Calculated properties

crystal & space group & case & method & calculated band gap [eV] & lab value \\
\hline
Br$_{2}$Cl$_{2}$In$_{2}$Pb & No. 12 & - & HSE & 2.5 & - \\
Ga$_{2}$Na$_{2}$O$_{2}$SSe & No. 6 & (001) biaxial strain, ε$_{∥}$ = +2%, ε$_{⊥}$ = 0 & HSE & 3.5 & - \\
ordered Mg$_{0.25}$Zn$_{0.75}$Te & No. 215 & biaxially strained by +1.5% in the (110) plane & rSCAN & 1.7 & unstrained Mg0.25Zn0.75Te (alloy, F-43m): band gap = 2.4 eV (UV-vis-NIR transmittance) \\
HfSSe & P63mc & - & r2SCAN+D3(BJ) & 1.1 & - \\
Al$_{4}$NP$_{2}$Sb & No. 115 & - & HSE03 & 0.6 & - \\
ordered Ba$_{0.5}$Ca$_{0.5}$Si$_{2}$ & No. 20 & - & SCAN & 0.0 & - \\
Si-III & - & biaxially strained by +1.5% in the (110) plane & optPBE-vdW & 0.0 & unstrained Si (BC8, Ia-3): band gap = 0.03 eV (direct) \\
K$_{3}$O$_{9}$SbTa$_{2}$ & No. 164 & - & r²SCAN & 3.6 & - \\
Li$_{4}$PbSb$_{2}$ & No. 166 & - & r2SCAN+rVV10 & 0.9 & - \\
Zr2Pt2GaAl & P-6m2 & - & PBEsol+SOC & 0.0 & - \\
C$_{2}$CsKPd & No. 156 & - & HSE & 2.5 & - \\
Al$_{2}$Br$_{6}$Ra & No. 146 & - & HSEsol & 4.2 & - \\
zinc-blende CdS & F-43m & +0.75% uniaxial strain along [111] & GW (G0W0 from HSE06) & 2.5 & unstrained CdS (cubic, F-43m): band gap = 2.5 eV (298 K) \\
Al$_{2}$AsInP$_{2}$ & No. 44 & - & r²SCAN & 1.5 & - \\
ordered CdGe$_{0.5}$Si$_{0.5}$N$_{2}$ & No. 82 & - & B3PW91 & 2.9 & - \\
beta-BMo & No. 63 & biaxially strained by +1.2% in the (100) plane & HSEsol & 0.0 & unstrained BMo (β, Cmcm): band gap = 0 eV (metallic, no gap) \\